Calculated properties

DFT (PBEsol) run on CsMn₂P₂(1 0 1) surface (I4/mmm, no. 139), 10.9 Å film finished: net magnetic moment = 0.87 μB per atom
r2SCAN meta-GGA run on dyscrasite (Ag₃Sb) (Pmm2, no. 25), magnesium-on-silver substitution (site 3 of 3), 16.7% Mg finished: lattice constant a = 3.206 Å, lattice constant b = 4.698 Å, lattice constant c = 5.312 Å, mean distance from the doped site to its 12 nearest neighbours = 3.032 Å, change in volume per atom = 1.427 %
DFT (PBEsol) run on tetragonal WO₃ (P4/ncc, no. 130) finished: volume = 13.6 Å³ per atom [lab value: volume = 13.74 Å³/atom (diffraction)]
DFT (PBEsol) run on α-Zr(101̄0) surface (P6₃/mmc, no. 194), 16.5 Å film finished: mean distance to the nearest neighbour = 3.101 Å, distance between the film's outermost nuclei = 14.48 Å, shortest distance between two atoms = 3.056 Å
DFT (PBEsol) run on RhCo, slab cut parallel to the (001) plane, about 8 Å thick ({10-11} on the underlying hexagonal axes), with Ni for the outermost Co finished: mean distance to the nearest neighbour = 2.513 Å, height between the outermost atoms = 6.164 Å, distance from a replaced site to the nearest atom of the rest of the film = 2.510 Å
HSE06@PBE run on M'-LuTaO₄ finished: theoretical band gap = 6.01 eV
MS2 run on 1T-NiTe2 (P-3m1), (10-11) surface, 11.1 Å film (remark: doubtful: it includes the strain energy of another functional's geometry) finished: surface energy = 0.49 J/m²
HSE06 hybrid DFT run on arsenopyrite FeAsS(0 1 0) surface, 14.0 Å film (remark: doubtful: the step to a band edge, which was taken from another method's bands, may not hold here) finished: theoretical smallest direct gap = 1.061 eV [lab value: bulk FeAsS (P21/c): band gap = 0.78 eV]
DFT (PBE) run on ZrNbO₄ (P4̄m2, no. 115), phosphorus-on-oxygen substitution (next to 2 Nb), 1 in 16 finished: lattice constant c = 5.600 Å, mean distance from the doped site to its 2 nearest neighbours = 2.434 Å, change in volume per atom = 9.697 %
DFT (PBE) run on Co₂Au₂In₃Al₃ (Pm, no. 6) finished: formation energy = -0.20 eV per atom
WC run on Heusler TiFe₂Sn, cobalt-on-iron substitution, 25% Co finished: density of states within about 0.4 eV of the Fermi level = 0.528 states/eV per atom, net spin moment of the cell = 0.802 μB, largest spin moment on one atom = 0.742 μB
DFT (PBE) run on GaBP2 (P-4m2), (100) surface, 8.8 Å film finished: theoretical band gap = 0.00 eV
DFT (PBEsol) run on Cd₂SSe (P3m1, no. 156), silver-on-cadmium substitution (site 2 of 6), 5.56% Ag (remark: doubtful: the moment doesn't fit the electron count, so bands are partly filled on this k-mesh) finished: net spin moment of the cell = 0.556 μB, largest spin moment on one atom = 0.082 μB
DFT (PBEsol) run on MgZn₃S₄ (P4̄3m, no. 215) finished: volume = 20.0 Å³ per atom
DFT (PBEsol) run on chalcopyrite MgSiAs2 (I-42d) finished: lattice constant a = 5.936 Å, lattice constant c = 10.61 Å, density = 3.591 g/cm³, mean distance to the nearest neighbour = 2.425 Å, shortest distance between two atoms = 2.361 Å [lab value: a = 5.908, c = 10.6 Å]
DFT (PBE) run on LiAlO2 (P41212) (remark: doubtful: it includes the strain energy of another functional's geometry) finished: formation energy = -2.72 eV per atom [lab value: formation enthalpy = -1188.7 kJ/mol (γ, 298.15 K, solution calorimetry)]